MACE-MPA-0 (machine-learned potential) predicts that Eu2AgCuAs2 in P-6m2 has a volume of 23.1 Å³/atom.
PBEsol gives LiTaF<sub>3</sub> in P6<sub>3</sub>/mmc (-0.8% axial strain in the [1-100] direction) a mean transverse strain of 0.372 %.
PBEsol predicts that ordered SnS<sub>0.25</sub>Se<sub>0.75</sub> in Imma (using the Pb<sub>4</sub>SSe<sub>3</sub> cell parameters) has a mean distance to the nearest neighbour of 2.980 Å and a mean distance from the Sn site to its 6 nearest neighbours of 3.017 Å.
PBEsol predicts that a two-dimensional crystal of silicon disulfide (SiS<sub>2</sub>) has an ionization energy of 5.52 eV.
PW91 predicts that aluminium oxide (Al<sub>2</sub>O<sub>3</sub>) in R3m (+2.4% axial strain in the [0001] direction) has a mean electron effective mass of 0.36 m_e.
PET-OMat-S (machine-learned potential) gives FePt<sub>2</sub>Ni in P3m1 an elastic constant C44 of 42.52 GPa, a Poisson's ratio (Hill average) of 0.351, a longitudinal speed of sound in a polycrystal of 4.429 km/s, a transverse speed of sound in a polycrystal of 2.120 km/s and an elastic Debye temperature of 296.1 K.
PBE gives Pb<sub>3</sub>Se<sub>2</sub>Te in C2/c a volume of 31.7 Å³/atom.
PBE gives MnCoNi<sub>6</sub> in P4/mmm a density of states within about 0.2 eV of the Fermi level of 1.140 states/eV per atom, a spin polarisation near the Fermi level of -64.68 %, a shear modulus (Hill average) of 96.04 GPa, a Young's modulus (Hill average) of 246.1 GPa, an elastic constant C11 of 266.2 GPa and an elastic constant C12 of 146.8 GPa.
PET-MAD-S 1.6 (machine-learned potential) predicts that ordered GeSe<sub>0.75</sub>Te<sub>0.25</sub> in Pm (remark: doubtful: it includes the strain energy of another functional's geometry) has a formation energy of -0.12 eV/atom.
PBEsol predicts that Co2HfGa2 in I4/mmm (+1% uniaxial strain along [001]) has a density of states within about 0.2 eV of the Fermi level of 0.567 states/eV per atom, an energy relative to the unstrained cell of 0.628 meV/atom and a uniaxial stress, positive in tension of 1.355 GPa.
PBEsol gives A15 Ti<sub>3</sub>Au (-0.8% equibiaxial strain in (001)) a volume of 15.8 Å³/atom. Measurements on unstrained Ti3Au (Pm-3n) find a volume of 16.54 Å³/atom (diffraction).
PBEsol predicts that rock-salt SrTe in Fm-3m (-0.8% biaxial strain in the (001) plane) has a lowest optical phonon at the zone centre (negative if imaginary) of 118.9 cm⁻¹.
MACE-MPA-0 (machine-learned potential) gives SmYAu<sub>2</sub>Bi<sub>4</sub> in P4mm a bulk modulus of 55 GPa.
PBE predicts that BiRuO<sub>3</sub> in R3c (+1.5% equibiaxial strain in (0001)) has a volume of 12.4 Å³/atom.
PBE predicts that HfV<sub>2</sub>H<sub>4</sub> in I4<sub>1</sub>/a (-0.5% equibiaxial strain in (001)) has a density of states within about 0.4 eV of the Fermi level of 0.488 states/eV per atom, an energy relative to the unstrained cell of 0.331 meV/atom and a mean in-plane stress, positive in tension of -1.154 GPa.
PBEsol+D3(BJ)+SOC gives a sheet of CdI2 an electron affinity of 3.39 eV.